Simulation summary

Task: estimate the SevenNet-l3i5 (machine-learned potential) result for MgIrP (space group P-6m2).
Answer: V/N 17.2 A^3/atom

Task: estimate the PET-MAD-S 1.6 (machine-learned potential) result for ferroelectric lithium tantalate (space group R3c) (ε_biax = +1.6% in the (10-10) plane).
Answer: V/N 10.7 A^3/atom
As measured, unstrained LiTaO3 (R3c) has a volume of 10.56 Å³/atom (diffraction).